Task: estimate the DFT (PBEsol) result for Ca₂N (dicalcium nitride) (space group R3̄m) (remark: without dispersion, so weakly bound layers or chains may lie too far apart).
Answer: a-axis length of the hexagonal cell 3.558 angstrom and c-axis length of the hexagonal unit cell 19.042 angstrom

Q: What does DFT (PBEsol) give for zinc blende GaN co-doped with 33.3% Zn and 16.7% Ta on the cation sites (relaxed lattice parameters and positions (zero stress), one Ga₂₄Zn₁₆Ta₈N₄₈ SQS, no configurational averaging) (remark: not checked against measurements)?
A: The a-axis length is 4.581 angstrom.

Q: What does DFT (PBEsol) give for polar orthorhombic (Pca21) Hf0.5Zr0.5O2 with Mn on 3.12% of the cation sites and compensating vacancies on 1.56% of the O sites (stress-free, one quasi-random Zr16Hf15MnO63 cell) (remark: not checked against measurements)?
A: The a-axis length is 5.237 angstrom, the b is 5.032 angstrom and the c lattice parameter is 5.069 angstrom.

Task: estimate the DFT (PBEsol) result for zinc-blende GeSi (space group F4̄3m) (assuming an ordered atomic arrangement).
Answer: unit cell dimension a 5.560 angstrom

Task: estimate the r2SCAN+rVV10 result for the 180° domain wall on (10-10) in wurtzite Al0.083Ga0.917N (the zigzag inversion boundary IDB*, one random arrangement of 216 sites).
Answer: monodomain lattice parameter a 3.170 angstrom and c-axis length of the single-domain crystal 5.160 angstrom

Q: What does RPBE give for Zr₄Al₃ (space group P6/mmm)?
A: The unit cell dimension a is 5.4832 angstrom and the unit-cell parameter c is 5.4354 angstrom.
When it is measured, a = 5.433, c = 5.39 Å (Z).

Task: estimate the r2SCAN+rVV10 result for layered hexagonal (held flat) GaN with Mg on 4.17% of the cation sites and Zr on 4.17% of the cation sites (stress-free, one quasi-random Ga44Mg2Zr2N48 cell) (remark: not checked against measurements).
Answer: a-axis length 3.331 angstrom and c lattice parameter 4.684 angstrom

Task: estimate the r2SCAN meta-GGA result for famatinite Cu3SbS4 (space group I-42m).
Answer: unit cell dimension a 5.371 angstrom and unit-cell parameter c 10.737 angstrom
In experiments on it, a = 5.385, c = 10.754 Å (diffraction).

Task: estimate the DFT-LDA result for rutile-phase TiO₂ with 4 substitutional Te on the Ti sublattice per 8-formula-unit supercell (single SQS, zero stress, space group P1, ideal rutile axes with a ≤ b) (remark: not checked against measurements; functionals give different forms of the rutile cell).
Answer: unit-cell dimension a 4.750 angstrom, lattice constant b 4.771 angstrom, unit cell parameter c 3.209 angstrom, V/Z 36.30 Å^3 and maximum deviation from 90° of the angles between lattice vectors 2.2 degrees

Task: estimate the r2SCAN meta-GGA result for B2 OsAl.
Answer: unit cell dimension a 2.998 angstrom
When OsAl (Pm-3m) is measured, a = 3.001 Å (B2).

Task: estimate the RPBE result for CrB-type NbB (space group Cmcm).
Answer: unit cell dimension a 3.3194 angstrom, lattice constant b 8.7967 angstrom and unit-cell parameter c 3.1857 angstrom
When NbB (Cmcm) is measured, a = 3.298, b = 8.724, c = 3.166 Å (diffraction, on the paper's own axes).

Task: estimate the DFT (PBEsol) result for Li₂PdAl (space group F4̄3m).
Answer: unit cell dimension a 6.035 angstrom
As measured, Li2PdAl (F-43m) has a = 6.033 Å (diffraction).

Q: What does DFT-LDA give for co-substituted layered hexagonal AlN (no buckling allowed) with Be at a cation fraction of 2.08% and O at an anion fraction of 2.08% (relaxed lattice parameters and positions (zero stress), one Al₄₇BeN₄₇O SQS, no configurational averaging) (remark: not checked against measurements)?
A: The a-axis length is 3.272 angstrom and the c lattice parameter is 4.096 angstrom.

Task: estimate the r2SCAN meta-GGA result for zinc blende GaN co-doped with 12.5% Mg and 12.5% Si on the cation sites (relaxed lattice parameters and positions (zero stress), one Ga₃₆Mg₆Si₆N₄₈ SQS, no configurational averaging) (remark: not checked against measurements).
Answer: a-axis length 4.477 angstrom

Task: estimate the r2SCAN+rVV10 result for Ti,C-codoped wurtzite Al₀.₆₇Sc₀.₃₃N with 2.08% of the cation sites occupied by Ti and 2.08% of the anion sites by C (relaxed lattice parameters and positions (zero stress), one Al₃₁Sc₁₆TiCN₄₇ SQS, no configurational averaging) (remark: not checked against measurements).
Answer: a-axis length 3.273 angstrom and c lattice parameter 4.981 angstrom

Q: What does HSE06 hybrid DFT give for Ca,O-codoped wurtzite AlN with 2.08% of the cation sites occupied by Ca and 2.08% of the anion sites by O (relaxed lattice parameters and positions (zero stress), one Al₄₇CaN₄₇O SQS, no configurational averaging) (remark: not checked against measurements)?
A: The a-axis length is 3.118 angstrom and the c lattice parameter is 4.977 angstrom.

Task: estimate the r2SCAN+rVV10 result for rutile TiO₂ codoped with 1 Lu_Ti and 1 Ta_Ti per 8 f.u. (lowest-energy configuration found, relaxed to zero stress, space group Cm, parent rutile axes with a ≤ b) (remark: not checked against measurements).
Answer: unit-cell dimension a 4.663 angstrom, lattice constant b 4.663 angstrom, unit cell parameter c 3.020 angstrom, V/Z 32.82 Å^3 and maximum deviation from 90° of the angles between lattice vectors 1.2 degrees

Task: estimate the DFT (PBEsol) result for w-AlN:Y with Y at 8.33% of cation sites ((0001) film, 0% epitaxial strain, one Al₄₄Y₄N₄₈ SQS supercell) (remark: not checked against measurements).
Answer: a-axis length 3.174 angstrom and c lattice parameter 5.024 angstrom

Q: What does r2SCAN meta-GGA give for Hf₀.₅Zr₀.₅O₂:Ga (Pca2₁, 6.25% cation-site substitution, 1.56% of O sites vacant for charge balance) ((111) film, +2% epitaxial strain, one Hf₁₅Zr₁₅Ga₂O₆₃ SQS supercell) (remark: not checked against measurements)?
A: The a-axis length is 5.311 angstrom, the b is 5.076 angstrom and the c lattice parameter is 5.097 angstrom.

Task: estimate the r2SCAN+rVV10 result for ZrO₂:Y (Pca2₁, 12.5% cation-site substitution, 3.12% of O sites vacant for charge balance) (relaxed lattice parameters and positions (zero stress), one Zr₂₈Y₄O₆₂ SQS, no configurational averaging) (remark: a more distorted form of the stress-free polar phase is lower).
Answer: a-axis length 5.283 angstrom, b 5.101 angstrom and c lattice parameter 5.153 angstrom

Task: estimate the DFT-LDA result for La-doped polar orthorhombic (Pca2_1) ZrO₂ with La on 6.25% of cation sites, compensating vacancies on 1.56% and uncompensated vacancies on 1.56% of the O sites (relaxed lattice parameters and positions (zero stress), one Zr₃₀La₂O₆₂ SQS, no configurational averaging) (remark: not checked against measurements).
Answer: a-axis length 5.232 angstrom, b 5.034 angstrom and c lattice parameter 5.069 angstrom

Task: estimate the r2SCAN+rVV10 result for zinc blende GaN co-doped with 12.5% Zn and 12.5% Hf on the cation sites (relaxed lattice parameters and positions (zero stress), one Ga₃₆Zn₆Hf₆N₄₈ SQS, no configurational averaging) (remark: not checked against measurements).
Answer: a-axis length 4.556 angstrom

Task: estimate the r2SCAN+rVV10 result for a rutile cell of 8 TiO₂ formula units with 1 Ti replaced with Al and 1 H inserted interstitially (lowest-energy configuration found, (110) film epitaxially strained to RuO₂, space group P1, axes of the ideal rutile cell with a ≤ b) (remark: not checked against measurements).
Answer: unit-cell dimension a 4.444 angstrom, lattice constant b 4.530 angstrom, unit cell parameter c 3.106 angstrom, V/Z 31.26 Å^3 and maximum deviation from 90° of the angles between lattice vectors 1.3 degrees

Q: What does DFT (PBEsol) give for rock-salt SnSb (space group Fm-3m) (remark: without dispersion, so weakly bound layers or chains may lie too far apart)?
A: The unit cell dimension a is 6.087 angstrom.
Experimentally, it has a = 6.13 Å (NaCl type).

Task: estimate the DFT (PBEsol) result for ZnO with 50% cation-site Mg doping in the layered-hexagonal (h-BN-type) phase, layers held planar (εxx = εyy = -3% referred to the wurtzite phase's (0001) plane, one SQS realization, Zn₂₄Mg₂₄O₄₈) (remark: not checked against measurements).
Answer: a-axis length 3.157 angstrom and c lattice parameter 5.378 angstrom

Q: What does r2SCAN+rVV10 give for layered hexagonal (held flat) AlN with Y on 16.7% of the cation sites (clamped to the wurtzite phase's (0001) plane at -1% biaxial strain, one quasi-random Al40Y8N48 cell) (remark: not checked against measurements)?
A: The a-axis length is 3.192 angstrom and the c lattice parameter is 4.759 angstrom.

Task: estimate the r2SCAN+rVV10 result for perovskite-structured SrTiO₃ ((111) film clamped to the lattice of SrIrO3, space group Cc, pseudocubic axes a ≤ b ≤ c) (remark: not checked against measurements).
Answer: unit-cell dimension a 3.913 angstrom, lattice constant b 3.916 angstrom, unit cell parameter c 3.916 angstrom, V/Z 59.99 Å^3, avg. ∠M–X–M (X = anion linking MX₆ octahedra) 173.0 degrees and maximum deviation from 90° of the angles between lattice vectors 0.6 degrees

Task: estimate the r2SCAN+rVV10 result for the 180° domain wall on (010) in polar orthorhombic (Pca21) Hf0.917Y0.042Nb0.042O2 (with the tetragonal pattern kept and the polar layers in register, one random arrangement of 216 sites).
Answer: monodomain lattice parameter a 5.238 angstrom, lattice constant b (of a single domain) 5.028 Å and c-axis length of the single-domain crystal 5.052 angstrom

Task: estimate the DFT (PBEsol) result for perovskite-structured PbTiO₃ ((001) film at +3% biaxial strain, space group Pmc21, pseudocubic axes a ≤ b) (remark: not checked against measurements; functionals give different space groups).
Answer: unit-cell dimension a 4.110 angstrom, lattice constant b 4.110 angstrom, unit cell parameter c 3.797 angstrom, V/Z 64.16 Å^3 and avg. ∠M–X–M (X = anion linking MX₆ octahedra) 163.6 degrees

Task: estimate the r2SCAN+rVV10 result for the polar orthorhombic Pca2_1 phase of HfO₂ with 12.5% of its cations replaced by Al plane by plane in adjacent planes normal to its a axis and 3.12% of its O sites vacant for charge compensation (Hf₂₈Al₄O₆₂ periodic cell, no epitaxial constraint, relaxed lattice) (remark: not checked against measurements).
Answer: a-axis length 5.236 angstrom, b 4.985 angstrom and c lattice parameter 5.039 angstrom

Task: estimate the r2SCAN meta-GGA result for polar o-ZrO₂ co-doped on the cation sublattice with Y (6.25%) and Nb (6.25%) ((001) film, -2% epitaxial strain, one Zr₂₈Y₂Nb₂O₆₄ SQS supercell) (remark: not checked against measurements).
Answer: a-axis length 5.187 angstrom, b 4.979 angstrom and c lattice parameter 5.174 angstrom

Q: What does r2SCAN meta-GGA give for zinc blende Al0.67Sc0.33N with Be on 12.5% of the cation sites and compensating vacancies on 4.17% of the N sites (stress-free, one quasi-random Al26Sc16Be6N46 cell) (remark: not checked against measurements)?
A: The a-axis length is 4.513 angstrom.